We ran r2SCAN meta-GGA on a (110)-oriented surface of cubic boron arsenide [F-43m] (d_slab = 20.4 Å) and found that its electron affinity is 4.72 eV.

When a (11-20)-oriented surface of rhombohedral MgGaInO₄ [R3m] (d_slab = 5.0 Å) is calculated with GGA-PBEsol, the electron affinity is 4.19 eV.

When the (11-20) surface of MgZnTe2 [P3m1] (4.5 Å film) is calculated with HSE06@PBE, the electron affinity is 2.82 eV.

When the (10-10) surface of wurtzite InP [P63mc] (3.6 Å film) is calculated with HSE03, the electron affinity is 3.35 eV. When InP (zincblende, F-43m) is measured, the electron affinity is 4.38 eV.

When a (110)-oriented surface of tetragonal Pb₂TeS [P4/mmm] (d_slab = 9.5 Å) is calculated with GGA-PBE, the electron affinity is 4.07 eV.

When the (001) surface of rutile SnO2 [P42/mnm] (4.8 Å film) is calculated with HSE06@PBE, the electron affinity is 5.56 eV. In experiments on SnO2 (P42/mnm), the electron affinity is 4.8 eV.

When a (10-11)-oriented surface of hexagonal titania [P6₂22] (d_slab = 3.9 Å) is calculated with GGA-PBE, the electron affinity is 4.71 eV. Experimentally, TiO2 (phase not stated) has an electron affinity of 3.9 eV.

When a (001)-oriented surface of wolframite-type manganese(II) tungstate (d_slab = 5.0 Å) is calculated with GGA-PBE, the electron affinity is 3.98 eV.

When a (110)-oriented surface of tetragonal hafnium orthosilicate [I4₁/amd] (d_slab = 7.0 Å) is calculated with GGA-PBEsol, the electron affinity is 3.59 eV.

When a nanosheet of monoclinic ZrHfS₄ [C2/m] (1 ML) is calculated with DFT-LDA, the electron affinity is 5.55 eV.

We ran vdW-DF-cx on a (110)-oriented surface of zinc-blende cadmium sulphide [F-43m] (d_slab = 16.8 Å) and found that its electron affinity is 4.79 eV. In the lab, CdS (P63mc) shows an electron affinity of 4.5 eV (approximate value).

When a sheet of Janus SnSSe [P3m1] (4 layers) is calculated with r2SCAN+D3(BJ) (remark: doubtful), the electron affinity is 5.07 eV.

We ran RPBE+D3 on a nanosheet of orthorhombic BiSbS₃ [Pnma] (2L) and found that its electron affinity is 3.87 eV.

When a (110)-oriented surface of cubic beryllium telluride [F-43m] (d_slab = 6.0 Å) is calculated with GGA-PBEsol, the electron affinity is 4.40 eV.

We ran HSE06@PBE on the (010) surface of AlB2N3 [Cc] (8.0 Å film) and found that its electron affinity is 2.39 eV.

We ran r2SCAN meta-GGA on a (001)-oriented surface of moganite (silicon dioxide) (d_slab = 13.7 Å) and found that its electron affinity is 4.38 eV. As measured, SiO2 (amorphous) has an electron affinity of 0.9 eV (300 K, approximate).